Calculated properties

Within PBEsol, Ta3Ge4Si2 (001) in C2, no. 5 (20.0 Å thick film) is found to have an avg. NN distance rNN of 2.593 angstrom, a geometric slab thickness excluding atomic radii of 18.39 angstrom and a shortest interatomic contact of 2.552 angstrom.
Zn2AsBr (11-20) in R3m, no. 160 (6.1 Å thick film) was studied in LDA, where its surface energy σ equals 0.37 J m⁻².
Within SevenNet-0 (machine-learned potential), Ba2CoNiO5 in P4/mmm, no. 123 is found to have an elastic constant C44 of 48.00 GPa, a largest normal-mode wavenumber at the simulation cell's Brillouin-zone center of 516.4 1/cm, a Poisson's ratio (Hill) of 0.334, a longitudinal sound speed in the polycrystalline material of 4.976 km/s, a shear sound speed (polycrystalline) of 2.484 km/s and a θD^el of 342.4 K.
Within PBE, a neutral Ba vacancy in YBa2Cu3O7 in Pmmm (26-atom cell) is found to have a mean outward displacement of first-shell atoms from the defect site of 0.044 angstrom and a maximum host-atom displacement of 0.201 angstrom.
Pb substituting for In (site 2 of 2) in In2GaAl2N5 in R3m (1 in 6) was studied in HSE06 (remark: doubtful: the moment doesn't fit the electron count, so bands are partly filled on this k-mesh), where its calculated widest DOS gap near the Fermi level EF equals 0.686 eV, its calculated electronic gap between occupied and empty levels equals 0.000 eV, its net magnetic moment of the simulation cell (spin only) equals 0.778 μB and its largest local spin magnetic moment μ_spin equals 0.224 μB.
Within HSE06, a neutral S-on-Se antisite (site 4 of 4) in WSSe in P3m1 (36-atom cell) is found to have a calculated widest DOS gap near the Fermi level EF of 1.116 eV and a calculated electronic gap between occupied and empty levels of 1.116 eV. Experiment gives WSSe (P3m1) an optical gap of 1.9 eV (film, 1 layer, 0 K, photoluminescence).
Within PBE+D4, the point defect S_Cl in Ca2H2ClBr in P4mm, no. 99 (1-in-4 replacement) is found to have a calculated widest DOS gap near the Fermi level EF of 2.734 eV and a calculated electronic gap between occupied and empty levels of 0.000 eV.
Within r2SCAN, ordered In0.25Ga0.75N in P-43m, no. 215 is found to have an enthalpy of formation of -0.46 eV per atom.
Within PBE+D3(BJ), In2Ga6Te3Se5 in P3m1, no. 156 is found to have an enthalpy of formation of -0.43 eV per atom.
Within MACE-MPA-0 (machine-learned potential), V2FeCoPd6Ni6 in I-42m is found to have a Voigt–Reuss–Hill shear modulus of 83.72 GPa, a VRH-averaged elastic modulus E of 219.5 GPa, a largest normal-mode wavenumber at the simulation cell's Brillouin-zone center of 244.4 1/cm, a mixing energy relative to VFePd3Ni3 and VCoPd3Ni3 in the P-4m2 structure of 0.188 meV/atom, a Poisson's ratio (Hill) of 0.311 and a longitudinal sound speed in the polycrystalline material of 5.639 km/s.
Within LAK, the point defect Cu_Co in TaCo2Al in P4/mmm, no. 123 (25% Cu substitution) is found to have a density of electronic states g(E) within roughly 0.4 eV on either side of the Fermi level of 0.528 states/eV per atom, a degree of spin polarisation around EF of 12.56 %, a net magnetic moment of the simulation cell (spin only) of 3.552 μB and a largest local spin magnetic moment μ_spin of 1.487 μB.
Within HSE06, a free-standing 2D crystal of SnZnSe2 in R3m, no. 160 (layer number N = 1) (remark: doubtful) is found to have an ionisation energy of 6.73 eV.
Within LDA, the point defect La_Y^× in LaYO3 in P3m1, no. 156 (supercell size: 30 atoms, reference: pure elements) is found to have an E_form of 0.42 eV.
Ge3Sn2SiN8 in C2, no. 5 was studied in LDA (remark: doubtful), where its orientationally averaged effective hole mass (harmonic average) equals 1.465 mₑ.
GaAs (110) (4.1 Å thick film) was studied in revPBE+D3, where its ionisation energy equals 5.04 eV. Measurements on it find an ionisation energy of 5.5 eV (zinc blende, single crystal, (110) face, cleaved in UHV).
Within PET-OMat-S (machine-learned potential), a neutral Al interstitial in Mg2AlIn in P2/m (32-atom cell, from the pure elements) is found to have an E_form of 0.94 eV.
chalcopyrite MgSiN2 was studied in PBEsol, where its calculated widest DOS gap near the Fermi level EF equals 3.361 eV and its calculated electronic gap between occupied and empty levels equals 3.361 eV. As measured, MgSiN2 (wurtzite-type superstructure, orthorhombic, Pna21) has a band gap of 5.6 eV (powder, X-ray absorption and emission spectroscopy).
Within rev-vdW-DF2, the point defect Bi_Te (site 1 of 3) in Mo4S2Se3Te3 in P3m1, no. 156 (1-in-9 replacement) is found to have a cell length a of 3.341 angstrom, a unit cell dimension c of 26.64 angstrom, a mean distance between the dopant and its 3 nearest neighbours of 2.909 angstrom and a per-atom volume change ΔV/V0 of -0.029 %.
Within LDA, HfSnSe3Te in Cm, no. 8 is found to have a density of electronic states g(E) within roughly 0.2 eV on either side of the Fermi level of 0.304 states/eV per atom.
Within r2SCAN, the point defect Ga_Si (site 1 of 2) in HfSiC2 in P3m1, no. 156 (1-in-8 replacement) is found to have a substitution energy of 1.90 eV.
CrOCl in Pmmn was studied in PBE, where its me* equals 1.37 mₑ.
Within PET-MAD-S 1.6 (machine-learned potential), rocksalt MgSe in Fm-3m, no. 225 is found to have a mean atomic volume of 20.5 A^3/atom.
AlFe2Si in Fm-3m, no. 225 was studied in LDA, where its density of electronic states g(E) within roughly 0.2 eV on either side of the Fermi level equals 0.773 states/eV per atom and its avg. Fermi velocity vF equals 3.220 10⁵ m/s.
The (001) surface of MgHf2O5 in Cmcm (15.5 Å film) was studied in LDA, where its ionisation energy equals 5.61 eV.